Computed values

We ran r²SCAN on Pd_Pt (4-fold site) in Y₂FePt₃Ge₄ [P4̄m2] (1/12 substitution) and found that its unit-cell parameter a is 4.119 Å, its c is 10.46 Å, its average distance from the impurity site to the 4 nearest atoms is 2.441 Å and its relative change in mean atomic volume is -0.018 %.
We ran r²SCAN on HfZr₃Ti₄N₄ [Pm] and found that its unit-cell parameter a is 5.162 Å, its lattice constant b is 3.164 Å and its c is 10.38 Å.
We ran r²SCAN on H_O (site 2 of 4) in YTiSi₂O₇ [C2] (H doping level: 14.3%) and found that its unit-cell parameter a is 6.661 Å, its lattice constant b is 8.679 Å, its c is 4.754 Å, its mean distance between the dopant and the closest atom is 1.534 Å and its relative change in mean atomic volume is 3.373 %.
When Mn₃Ni [I4/mmm] is calculated with GGA-PBEsol (remark: doubtful), the unit-cell parameter a is 3.500 Å, the c is 6.883 Å, the volumetric mass density is 8.805 g cm⁻³, the nearest-neighbor distance averaged over all atoms is 2.454 Å and the shortest interatomic distance is 2.454 Å.
As measured, CrMnO4 (Cmcm) has a = 5.588, b = 8.457, c = 6.521 Å (298 K, diffraction, on the paper's own axes). We ran r²SCAN on CrMnO₄ [Cmcm] (remark: not the ground state) and found that its unit-cell parameter a is 5.561 Å.
When Si_Ga (11-fold site) in Mg₇Ga₄ [P6̄m2] (1/12 substitution) is calculated with r²SCAN, the unit-cell parameter a is 8.891 Å, the c is 3.199 Å, the average distance from the impurity site to the 11 nearest atoms is 2.930 Å and the relative change in mean atomic volume is -0.491 %.
We ran r²SCAN on SrBi2TiO6 [R3] and found that its unit-cell parameter a is 5.907 Å and its c is 14.80 Å.
When Pb3SnSe4 [Cmmm] is calculated with GGA-PBEsol, the unit-cell parameter a is 8.581 Å, the lattice constant b is 12.13 Å and the c is 4.287 Å.